Calculated properties

When cubic yttrium oxide is calculated with RPBE, the formation energy from the elements is -3.41 eV atom⁻¹. Experiment gives it a formation enthalpy of -1906.7 kJ/mol.

When tetragonal diiron boride is calculated with r2SCAN0, the net magnetic moment μ is 1.94 μB/atom. In experiments on it, the saturation moment per atom is 1.28 μB (Al2Cu type, bulk magnetic measurements).

When hexaindium heptasulfide (In$_{6}$S$_{7}$) (P2$_{1}$/m, #11) is calculated with DFT-HSE06, the formation energy from the elements is -0.62 eV atom⁻¹.

We ran BLYP on A15 Zr$_{3}$Au (Pm$\bar{3}$n, #223) and found that its volume per atom is 22.0 A^3/atom. Experimentally, it has a volume of 20.64 Å³/atom (diffraction).